thortveitite-type In2Ge2O7 (C2/m), +1.5% biaxial strain in the (001) plane by PET-OMat-S (machine-learned potential) -> mean atomic volume 14 Å3/atom; vs expt.: unstrained In2Ge2O7 (C2/m): volume 12.73 Å³/atom (300 K, diffraction)